{"compound": "PbS", "space_group": "Pnma", "method": "hybrid DFT (HSE06)", "calculated bandgap [eV]": 1.69, "measured": "PbS (Fm-3m): band gap 0.41 eV (direct)"}
{"compound": "Li5CuSe3", "space_group": "Imm2", "method": "DFT (r2SCAN)", "volumetric mass density [g/cm^3]": 3.58, "E_compound − E_competing phases [meV per atom]": 23, "E_coh [eV/atom]": 3.35}
{"compound": "CsP2O4N", "space_group": "Pmn21", "method": "DFT (r2SCAN)", "net magnetic moment μ [μB/atom]": 0.00}
{"compound": "RbCoO2", "space_group": "P4/nmm", "method": "r2SCAN+rVV10", "net magnetic moment μ [μB/atom]": 0.00}
{"compound": "TaXeF7", "space_group": "P1", "method": "r2SCAN+D4", "net magnetic moment μ [μB/atom]": 0.00}
{"compound": "MnPb2O4", "space_group": "P42/mbc", "method": "DFT (r2SCAN)", "net magnetic moment μ [μB/atom]": 0.00}
{"compound": "phosphoric anhydride", "space_group": "C2", "method": "r2SCAN+rVV10", "formation energy [eV/atom]": -2.12, "measured": "P2O5 (M form, R3c): formation enthalpy -360 kcal/mol, or -2.23 eV/atom (291 K, from white P, combustion calorimetry)"}
{"compound": "Hf2BiTlO6", "space_group": "R3", "method": "DFT (r2SCAN)", "volumetric mass density [g/cm^3]": 9.92, "E_compound − E_competing phases [meV per atom]": 62, "E_coh [eV/atom]": 6.05}
{"compound": "ZrRhGe", "space_group": "Pnma", "method": "DFT (r2SCAN)", "volumetric mass density [g/cm^3]": 8.84, "E_compound − E_competing phases [meV per atom]": -94, "E_coh [eV/atom]": 6.01, "DOS at the Fermi level [per eV per atom]": 0.62}
{"compound": "Cm2Mo3Si4", "space_group": "P21/c", "method": "DFT (PBE)", "formation energy [eV/atom]": -0.57}
{"compound": "Ca3As4", "space_group": "Fdd2", "method": "DFT (r2SCAN)", "formation energy [eV/atom]": -1.11}
{"compound": "LaNaFr2Cl6", "space_group": "Fm-3m", "method": "the Bethe-Salpeter equation (on r2SCAN's bands)", "Eb^BSE (lowest singlet exciton) [eV]": 1.992, "energy separation from S1 to the first bright excitonic state [meV]": 120, "total oscillator strength of the first bright excitonic transition [per nm³]": 0.46, "f_osc (first bright exciton, optimal polarization) [per nm³]": 0.5, "singlet–triplet energy gap ΔEST [meV]": 8.6}
{"compound": "Na3Mg2SbO6", "space_group": "C2/m", "method": "DFT (r2SCAN)", "net magnetic moment μ [μB/atom]": 0.00}
{"compound": "calcite-type chromium orthoborate", "method": "r2SCAN+U", "volumetric mass density [g/cm^3]": 4.24, "E_compound − E_competing phases [meV per atom]": -39}
{"compound": "Ta2OsK3O9", "space_group": "P-3m1", "method": "DFT (r2SCAN)", "atomic volume [Å³/atom]": 12.4}
{"compound": "MgPb2TeO6", "space_group": "R3", "method": "DFT (r2SCAN)", "volumetric mass density [g/cm^3]": 8.57, "E_compound − E_competing phases [meV per atom]": 2, "E_coh [eV/atom]": 4.28}
{"compound": "rock-salt LaTe", "space_group": "Fm-3m", "method": "vdW-DF3-opt2", "atomic volume [Å³/atom]": 33.3, "measured": "volume 33.11 Å³/atom (diffraction)"}
{"compound": "CrVB4", "space_group": "P6/mmm", "method": "DFT (r2SCAN)", "calculated bandgap [eV]": 0.00}
{"compound": "CuPt-ordered GaInP2", "space_group": "R3m", "method": "r2SCAN+rVV10", "net magnetic moment μ [μB/atom]": 0.00}
{"compound": "Cr5TlTe6Se2", "space_group": "C2/m", "method": "DFT (PBE)", "formation energy [eV/atom]": -0.28}
{"compound": "NiMnSbO6", "space_group": "C2/m", "method": "DFT (r2SCAN)", "volumetric mass density [g/cm^3]": 6.07, "E_compound − E_competing phases [meV per atom]": 55, "E_coh [eV/atom]": 4.58, "DOS at the Fermi level [per eV per atom]": 0.14}
{"compound": "AlIn2P3", "space_group": "Cmc21", "method": "HSEsol", "formation energy [eV/atom]": -0.45}
{"compound": "plumbous fluoride", "space_group": "P-62m", "method": "DFT (r2SCAN)", "formation energy [eV/atom]": -2.54, "measured": "PbF2 (orthorhombic, Pnma): formation enthalpy -664 kJ/mol"}
{"compound": "RbLiMgI4", "space_group": "I-4", "method": "DFT (r2SCAN)", "atomic volume [Å³/atom]": 43.1}
{"compound": "RuFe3Li2O8", "space_group": "P63mc", "method": "r2SCAN+U", "maximum local moment m_max [μB]": 3.90, "magnetization [T]": 0.98, "min(E_non-FM) − EFM [meV per magnetic atom]": -154}
{"compound": "Cu3CsO4", "space_group": "P4/mmm", "method": "DFT (r2SCAN)", "bulk modulus B [GPa]": 51}
{"compound": "NaCsS", "space_group": "P4/nmm", "method": "HSEsol", "calculated bandgap [eV]": 3.54}
{"compound": "MnKBr3", "space_group": "I4/mcm", "system": "transition: Néel", "method": "r2SCAN+U+rVV10 fit to orders", "θCW (fit to energies of magnetic configurations) [K]": -140, "width of the magnon spectrum from mapping the energies of magnetic orders onto a spin model [meV]": 11, "spin-wave speed c from a spin model fitted to the energies of magnetic orderings [km s⁻¹]": 5.7}
{"compound": "Zn2IrOs", "space_group": "P63/mmc", "method": "DFT (r2SCAN)", "formation energy [eV/atom]": 0.02}
{"compound": "SnP3", "space_group": "R-3m", "method": "r2SCAN+rVV10", "formation energy [eV/atom]": -0.04}
{"compound": "Tl2V2Br5F", "space_group": "P-1", "method": "r2SCAN+U+rVV10", "volumetric mass density [g/cm^3]": 5.75, "E_compound − E_competing phases [meV per atom]": 47}
{"compound": "A-site-ordered perovskite Mn4Cu3CaO12", "method": "a Pourbaix diagram (r2SCAN, with tabulated energies of ions and oxides)", "highest atomic fraction in aqueous or gaseous species (excluding O and H atoms) at pH 14 over the potential range 0.6 to 1.5 V [%]": 100, "volume ratio of oxygen-containing solid products to the parent phase at its least stable potential between 0.6 and 1.5 V at pH 14": 0.0, "maximum aqueous decomposition free energy ΔG_pbx between 0.6 and 1.5 V at pH 14 [eV/atom]": 0.12}